First-principles data

r2SCAN gives CsW2O6 (No. 227) a ratio of the two largest principal plasma energies (smaller/larger) of 1, a solar absorptance of a flat surface of 81 %, a luminous transmittance in daylight (10 nm film) of 95 %, a LSPR quality factor −ε′/ε″ (λ = 633 nm) of 0.00, a power reflection coefficient at 633 nm of 8 % and a reflectance difference between polarizations at 633 nm of 0 points.

strained cells' stresses (r²SCAN+rVV10) gives ordered In0.5Al0.5Sb (No. 160) (temperature: 600, bands: hse06, carriers: holes, doping: 19) a longitudinal elastic constant supplied to AMSET of 87 GPa.

r²SCAN, at 300 K with vibrations predicts that Hf2Ir5Be2Al (No. 127) has a V(300 K) from r2SCAN with phonon contributions of 13.92 Å3/atom.

HSE06 predicts that ordered Ga0.75Al0.25N (No. 121) has a computed direct band gap of 3.62 eV and a computed Eg^SOC of 3.61 eV. In the lab, Ga0.75Al0.25N (alloy, amorphous) shows an optical gap of 4.1 eV (film, from transmission cutoff near 300 nm, UV-visible transmission). In the lab, Ga0.75Al0.25N (alloy, P63mc) shows a band gap of 3.95 eV (film, 106 nm, 300 K, spectroscopic ellipsometry).

a learned potential, quasi-harmonic to first order, on a structure that the potential relaxed and DFT didn't gives Y8BP6 (Fm-3m) a thermal expansion coefficient along the c axis at room temperature from a machine-learned potential of 8.4 ×10⁻⁶ K⁻¹.

the Bethe-Salpeter equation (on r²SCAN's bands) predicts that AlSiS3 (No. 36) has a S1 exciton binding energy (BSE) of 0.323 eV, an energy of the first bright exciton relative to the lowest singlet exciton of 167 meV, an offset above S1 of the lowest singlet exciton that is not optically dark of 140 meV, a total oscillator strength of the lowest bright exciton of 0.31 per nm³, an oscillator strength of the first bright exciton along its strongest polarization direction of 0.9 per nm³ and an exciton singlet–triplet splitting of 103.7 meV.

PBEsol gives LiNbB4 (No. 71) a magnetic moment per atom of 0.00 μ_B/atom.

HSE06 predicts that LaCu2BS4 (P3121) (temperature: 300) has a largest eigenvalue of the κl tensor at room temperature (HSE06 + BTE) of 2.98 W m⁻¹ K⁻¹, an average isotopically pure lattice thermal conductivity at room temperature (BTE, HSE06) of 2.88 W m⁻¹ K⁻¹, a fractional four-phonon scattering rate Γ4/Γ_tot of heat-carrying phonons at room temperature from the HSE06 Boltzmann transport equation (BTE) of 5.1 %, a Λ at κ_cum/κL = 0.5 (HSE06 phonon BTE, 300 K) of 66.1 nm, a BTE-calculated a-axis lattice thermal conductivity κL at room temperature at the HSE06 level of 2.98 W m⁻¹ K⁻¹ and a lattice thermal conductivity κb at room temperature from HSE06 BTE calculations of 2.98 W m⁻¹ K⁻¹.

r²SCAN+rVV10 gives CaAl2Si2-type BaCd2As2 a heat of formation of -0.80 eV/atom.

r²SCAN+rVV10 gives Na2Li2SrBi2 (No. 166) a bulk modulus K of 27 GPa.

r2SCAN predicts that La2Ta3O8S2 (No. 58) has a computed bandgap energy of 1.17 eV.

HSE06 gives BaSr3Pd2O6 (No. 25) a computed bandgap energy of 1.98 eV.